Simulation summary

wurtzite InAs / SCAN0 / theoretical bandgap: 1.3 eV; vs observed: InAs (wurtzite, P63mc): band gap 0.44 eV (nanostructure, 300 K, polarized photocurrent spectroscopy)
Ga1 Mg1 Se2 Te2 Tl1 [C2, #5] / r2SCAN / mass per unit volume: 5.438 g/cm³ / average nearest-neighbor distance: 2.559 angstrom / a-axis length: 8.415 angstrom / lattice parameter b: 12.01 angstrom / cell length c: 5.939 angstrom / lattice parameter β (conventional cell): 133.6 deg
Ti2TaMoNb2C6 [C2], -0.5% biaxial strain in the (001) plane / PBEsol / mean atomic volume: 10 A^3/atom
ordered Cs1.5Li0.5Mo0.5W0.5O4 [P3m1, #156] / PET-OMat-S (machine-learned potential) / mean atomic volume: 22 A^3/atom
zinc-blende BP [F-43m], +3% shear strain between [001] and [110] / r2SCAN / frequency of the lowest Γ-point optical mode (negative values denote imaginary frequencies): 802.0 1/cm / mean κ_lat (T = 300 K): 459.1 W/(m·K) / κ_l,avg (300 K, no isotope scattering): 512.6 W/(m·K); vs observed: unstrained BP (F-43m): thermal conductivity 540 W/(m K)
B2 Ga2 In1 P5 [R3m, #160] / vdW-DF-cx (remark: doubtful: it includes the strain energy of another functional's geometry) / formation energy: -0.1 eV per atom
Cs2SnCl5I [I4mm] / PBEsol / incompressibility: 11 GPa
Al1 Cl1 O1 [Pmmn, #59] / rev-vdW-DF2 / mean atomic volume: 15 A^3/atom; vs observed: volume 16.71 Å³/atom (diffraction)
Cl5 F1 Na2 Sn1 [Cm, #8] / r2SCAN (remark: doubtful) / hole eff. mass (directional harmonic avg.): 4.410 mₑ
HfTiRu2 [Fm-3m], +2.4% biaxial strain in the (001) plane / PBEsol / density of states within about 0.2 eV of the Fermi energy: 0.236 states/eV per atom / average band velocity magnitude at E_F: 4.216 10⁵ m/s / strain energy E_s: 24.80 meV atom⁻¹ / average in-plane stress (tensile positive): 10.41 GPa
La1 Rb1 S2 [P-3m1, #164] / HSE06 / theoretical bandgap: 3.6 eV; vs observed: La1 Rb1 S2 (R-3m): optical gap 3.84 eV (at room temperature, from photoluminescence excitation spectra, on an Eu-doped single crystal)
Cd2 Ta1 Ti1 [P4/mmm, #123] / HSE06 (remark: doubtful: the cell isn't fully relaxed) / frequency of the lowest Γ-point optical mode (negative values denote imaginary frequencies): 83.74 1/cm